compound, space group, case, theory, remark, average volume per atom [A^3/atom], experiment
PbSn, R-3m, -, HSE06 hybrid DFT, -, 38.4, -
D022 VNi3, I4/mmm, -0.8% uniaxial strain parallel to [001], MEAM (force field), -, 12.0, unstrained VNi3 (I4/mmm): volume 11.14 Å³/atom (diffraction)
CaNi3ZnAl, P2/m, -, r2SCAN+rVV10, -, 14.6, -
3R-molybdenum(IV) selenide, R3m, -, GFN1-xTB (tight binding), doubtful: it relaxed to a cell whose proportions differ from the given one's by over 8%, 20.2, -
CaFeOS, P2_1, "(100) biaxial strain, ε = -2.4%", PET-OMat-S+D3(BJ) (machine-learned potential), -, 17.5, "unstrained CaFeOS (P63mc): volume 17.29 Å³/atom (293 K, diffraction)"
SrAgCuGe2, I-4m2, -, r2SCAN meta-GGA, -, 20.0, -
TiNbGe2As2, P4mm, -, SevenNet-0 (machine-learned potential), -, 17.2, -
MgB2C2, Pnnm, at 5 GPa, DFT (PBEsol), -, 8.8, -
BePb2Zn2Te5, R3m, -, HSE06 hybrid DFT, -, 33.3, -
HfTi2NbN4, P3m1, -, r2SCAN meta-GGA, -, 10.3, -
WCu2Al, P4/mmm, -, PET-OMAD-S (machine-learned potential), doubtful: it relaxed to a cell whose proportions differ from the given one's by over 8%, 13.2, -
Ta4Nb2C3, P3m1, -, DFT-LDA, -, 13.4, -